WMoNiP3 (space group C2/m, #12) was studied in r2SCAN, where its V/N equals 14.0 A^3/atom. KLi4Cu3F12 (space group Im-3, #204) was studied in r2SCAN, where its V/N equals 10.3 A^3/atom. Within r2SCAN, Sc5RuIr4 (space group P4/mmm, #123) is found to have a V/N of 16.5 A^3/atom. Within r2SCAN, FeRhPt2 (space group Cmmm, #65) is found to have a V/N of 14.3 A^3/atom. Within r2SCAN, CaAuSi (space group Imm2, #44) is found to have a V/N of 20.0 A^3/atom. Within r2SCAN+rVV10, Li2CdGeBr6 (space group R3) is found to have a V/N of 25.6 A^3/atom. Mg2In3Bi2 (space group C2/m, #12) was studied in r2SCAN+rVV10, where its V/N equals 26.8 A^3/atom. Within r2SCAN, YMg6Zn2 (space group P4/mmm, #123) is found to have a V/N of 21.6 A^3/atom. Y4Nb2In3C3 (space group C2/c) was studied in r2SCAN, where its V/N equals 19.8 A^3/atom. Ni4PtCu (space group Cmmm, #65) was studied in r2SCAN, where its V/N equals 11.6 A^3/atom. Within r2SCAN, Y4RhPt3 (space group Pmm2) is found to have a V/N of 21.9 A^3/atom. Within r2SCAN, La2MgAl3 (space group R-3m, #166) is found to have a V/N of 23.5 A^3/atom. MgZnGeO4 (space group P4122, #91) was studied in r2SCAN, where its V/N equals 10.2 A^3/atom. Hf2Zn2C (space group R-3m, #166) was studied in r2SCAN, where its V/N equals 16.1 A^3/atom. Ag4CuF6 (space group P4/mnc, #128) was studied in r2SCAN+U, where its V/N equals 13.7 A^3/atom. Nb4Ru (space group C2/m, #12) was studied in r2SCAN, where its V/N equals 17.0 A^3/atom. Within r2SCAN, ordered Cu4Se2.5S0.5 (space group F-43m, #216) is found to have a V/N of 18.3 A^3/atom. Within r2SCAN+U+rVV10, KSrVCl6 (space group P-31c) is found to have a V/N of 29.0 A^3/atom. Within r2SCAN, V3Cr4Mn (space group P4/mmm) is found to have a V/N of 12.9 A^3/atom. Zr2FeCo3 (space group R-3m) was studied in r2SCAN, where its V/N equals 14.3 A^3/atom. SiOCl2 (space group P-1, #2) was studied in r2SCAN+rVV10, where its V/N equals 22.9 A^3/atom. Ba2SrZn3 (space group P4/mmm) was studied in r2SCAN, where its V/N equals 32.2 A^3/atom. Within r2SCAN, Y2CuGa (space group P21/m, #11) is found to have a V/N of 22.8 A^3/atom. Within r2SCAN+U, Ba5Sm8Mn4O21 (space group I4/m, #87) is found to have a V/N of 15.3 A^3/atom. When it is measured, the volume is 15.24 Å³/atom (diffraction).